Nd4S3Br6 (C2/c): theory against experiment

Density
- expt.: 5.35 g/cm³ (single crystal, measured density)
- calculated, r²SCAN+rVV10: 5.32 g/cm³

Volume
- expt.: 27.52 Å³/atom (diffraction)
- calculated, r²SCAN+rVV10: 27.66 Å³/atom